Simulation summary

crystal	symmetry	case	measured	method	remark	result
Ba3SiO5	I4/mcm	-	-	r2SCAN+rVV10	-	CBM effective mass 1.76 m_e
MgCuAg2	#139	(112) surface plane	-	r2SCAN	-	surface energy γ 1.0 J m-2
Hf3ZnN	#63	-	-	r2SCAN+rVV10	-	elongation of the equilibrium crystal shape 1.01; flatness of the Wulff construction 1.05; fractional area of the dominant set of symmetry-equivalent faces on the Wulff polyhedron 28.5 %; Wulff-shape surface energy Σγ_hkl A_hkl/ΣA_hkl 2.39 J m-2; ΔEf (5 nm particle) -0.712 eV per atom; Wulff shape sphericity Ψ 0.95
K2NiF4-type dicalcium silicate	-	-	Ca2SiO4 (phase not stated): Young's modulus 140 GPa	r2SCAN	-	elastic shear modulus 112 GPa; Young's modulus 275 GPa
Y2In	#194	-	-	PBEsol	the magnetic order is undecided	site magnetic moment (max.) 0.12 μB; spontaneous magnetization 0.05 T; abs(P(EF)) 28 %; energy gain of the FM state over the most stable alternative spin configuration 1 meV per magnetic atom
rubidium pentafluoroaluminate	#123	-	-	r2SCAN (on a learned potential's structures, which DFT didn't relax again where its forces were small, with any size correction from that potential's own relaxations)	-	Em (F vacancy, 3D) 1.524 eV
silicon pyrophosphate	#176	-	-	r2SCAN	-	elastic shear modulus 74 GPa; Young's modulus 177 GPa
Ga24Ge5O45(CO3)	#1	spin-restricted	-	r2SCANh	-	theoretical density 5.62 g/cm3
Mn16PdCr7O32	P1	-	-	HSE06	-	enthalpy of formation -2.0 eV per atom
potassium pentafluorotellurate	#57	-	volume 17.39 Å³/atom (diffraction)	r2SCAN+rVV10	-	volume per atom 16 Å³/atom
Ho3Ni6Si2	#229	-	-	r2SCAN	4f moments left out	magnetic moment 0.0 μB per atom
Na4CuTeO6	C2/c	-	-	r2SCAN	-	compression modulus 70 GPa
RbBSe3	P21/c	-	-	HSE06	-	computed VBM–CBM gap 2.5 eV
Mg2Hg2Te3Se	#5	-	-	HSE06	-	computed Eg^dir 1.54 eV; computed electronic band gap Eg with SOC included 1.32 eV
La4AgTe3	#13	(111) surface plane	-	r2SCAN	-	work function φ 2.8 eV
alpha-MnMoO4-type chromium vanadate	-	-	volume 11.66 Å³/atom (293 K, diffraction)	HSE06	-	volume per atom 12 Å³/atom
Sr2Pt3In4	#189	(11-21) surface plane	-	r2SCAN	-	surface energy γ 0.9 J m-2
scandium(III) telluride	#156	-	-	HSE06	-	computed Eg^dir 1.89 eV; computed electronic band gap Eg with SOC included 0.69 eV
ScMo	#129	(001) surface plane	-	r2SCAN	-	work function φ 2.9 eV
YPd2In	Fm-3m	-	-	PBEsol	-	compression modulus 119 GPa
gadolinium oxychloride	#129	-	-	r2SCAN	-	volume per atom 17 Å³/atom
CuMg2GaS4	#31	-	-	r2SCAN+rVV10	-	volume per atom 20 Å³/atom
LiAl3As2Te2	#115	-	-	HSE06	-	computed VBM–CBM gap 2.0 eV
GaSiO3	#162	-	-	PBEsol	-	compression modulus 149 GPa